Computed values

In experiments on unstrained Cu2Sb (P4/nmm), the volume is 16.28 Å³/atom (diffraction). tetragonal dicopper antimonide in P4/nmm (+0.75% biaxial strain in the (001) plane) was studied in DFT (LDA), where its volume per atom equals 15.5 A^3/atom.